Computed values

## ordered In0.8Ga0.2Te(010) surface (No. 71), 12.3 Å film
GGA-PBEsol results
computed band-gap energy: 0.00 eV

## alpha-PbO2-type stannic oxide(110) surface (No. 60), 11.0 Å film
DFT-LDA results
electron affinity χ: 6.51 eV
experiment: SnO2 (P42/mnm): electron affinity = 4.45 eV

## RhLaSb2, slab model of the (100) surface, about 13 Å thick (on the ordered crystal's own axes)
GGA-PBEsol results
density of states N(E) averaged over approximately EF ± 0.2 eV: 0.658 states/eV per atom

## Pt8LaBaB2 (No. 191), neutral boron vacancy (V_B), 36-atom cell
HSE results
density of states N(E) averaged over approximately EF ± 0.4 eV: 0.367 states/eV per atom

## CdPb2S3(001) surface (No. 71), 18.2 Å film
LAK results
remark: doubtful: it includes the strain energy of another functional's geometry
surface energy per unit area: 0.38 J m⁻²

## PtFe2 (No. 62)
r²SCAN results
density of states N(E) averaged over approximately EF ± 0.4 eV: 0.637 states/eV per atom
spin polarisation in the vicinity of the Fermi level: -60.09 %
maximum local spin moment: 3.128 μB

## Ag2CaGeS4(100) surface (No. 23), 10.2 Å film
MACE-MPA-0+D3(BJ) (machine-learned potential) results
surface energy per unit area: 0.45 J m⁻²

## Ga3CuEu (No. 107)
PET-OMat-S (machine-learned potential) results
remark: not the ground state
volume: 19.3 Å³ per atom
experiment: volume = 19.39 Å³/atom (293 K, diffraction)

## MgLaSn (P4/nmm), (100) surface, 4.6 Å film
GGA-PBEsol results
electron work function: 3.27 eV

## Ga2Al6N7P (P3m1), Zn substituting for Ga (next to 1 N), 25% Zn
optPBE-vdW results
density of states N(E) averaged over approximately EF ± 0.4 eV: 0.052 states/eV per atom

## CoCr2C(100) surface (No. 62), 7.7 Å film
r²SCAN results
remark: doubtful
magnetization M: 0.20 μB/atom

## hexagonal lanthanum(III) bromide(0001) surface (No. 176), 6.7 Å film
r²SCAN results
computed band-gap energy: 3.09 eV
experiment: bulk LaBr3 (P63/m): optical gap = 5.4 eV (10 K, synchrotron luminescence excitation spectra)

## InGa2Al2N5 (I4mm), (110) surface, 8.6 Å film
HSE12 results
computed band-gap energy: 2.25 eV

## Sc4BiTe2S (Pmmm)
OFR2 results
remark: doubtful: it includes the strain energy of another functional's geometry
energy relative to the composition-weighted average of Sc4BiS3 and Sc4BiTe3 in their Pmmm forms: 30.91 meV/atom

## tetrapalladium sulfide (Pd4S) (No. 114)
SevenNet-l3i5 (machine-learned potential) results
volume: 15.3 Å³ per atom

## KFeMo2O8 (P-3m1), neutral O vacancy (1-fold site), 36-atom cell
HSE results
remark: doubtful
computed max. energy gap near EF: 2.371 eV
computed gap between the highest occupied and lowest unoccupied levels: 0.000 eV
net spin magnetization integrated over the cell: 13 μB
maximum local spin moment: 4.133 μB

## AuMg2Sr(110) surface (No. 63), 4.1 Å film
MACE-MPA-0 (machine-learned potential) results
surface energy per unit area: 0.60 J m⁻²

## titanium dichloride (TiCl2) (No. 12)
HSEsol results
computed band-gap energy: 0.84 eV

## ZnAuPd2(110) surface (No. 225), 6.6 Å film
WC results
electron work function: 5.00 eV

## KNO2 (P21/c), (001) surface, 16.8 Å film
r²SCAN results
valence band maximum below the vacuum level: 5.40 eV

## MnMgO2 (No. 11), neutral manganese on the magnesium site (Mn_Mg) (site 2 of 2), 32-atom cell
r2SCAN+rVV10 results
net spin magnetization integrated over the cell: 5 μB
maximum local spin moment: 4.469 μB

## Ga2In2Mg (No. 127), indium-site mercury (Hg_In), 1 in 12
MACE-MPA-0 (machine-learned potential) results
substitution energy: 0.10 eV

## Zr3C2O (C2/m), (010) surface, 4.9 Å film
GGA-PBEsol results
computed band-gap energy: 0.00 eV

## CoSeS (P3m1), sheet, 3 layers
r²SCAN results
remark: doubtful
electron work function: 5.61 eV

## Al2Pt4Ru (No. 107)
r²SCAN results
lattice parameter along the a axis: 2.775 angstrom
c: 27.02 angstrom
mass per unit volume: 14.93 g/cm^3
average distance from each atom to its closest neighbor: 2.645 angstrom
mean Pt–neighbor distance (12 nearest neighbors): 2.765 angstrom

## AuCa2N(110) surface (No. 63), 3.4 Å film
r²SCAN results
valence band maximum below the vacuum level: 2.65 eV

## ScY5N6(010) surface (No. 12), 5.1 Å film
HISS results
computed smallest valence-to-conduction band gap at the same k-point: 0.621 eV

## Cr2FeGaN (P4/mmm), neutral Cr-on-Fe antisite, 30-atom cell
HSE results
net spin magnetization integrated over the cell: 52 μB
maximum local spin moment: 3.050 μB

## AgAuTiMg(110) surface (No. 216), 9.1 Å film
r²SCAN results
density of states N(E) averaged over approximately EF ± 0.2 eV: 0.758 states/eV per atom

## AuBaO2 (No. 194), oxygen-site fluorine (F_O), 1 in 16
TM results
density of states N(E) averaged over approximately EF ± 0.4 eV: 1.045 states/eV per atom

## BiZrSc (No. 139)
r²SCAN results
density of states N(E) averaged over approximately EF ± 0.4 eV: 0.923 states/eV per atom

## Ge6SiC (No. 1), neutral germanium vacancy (V_Ge) (site 6 of 6), 32-atom cell
r²SCAN results
density of states N(E) averaged over approximately EF ± 0.4 eV: 0.213 states/eV per atom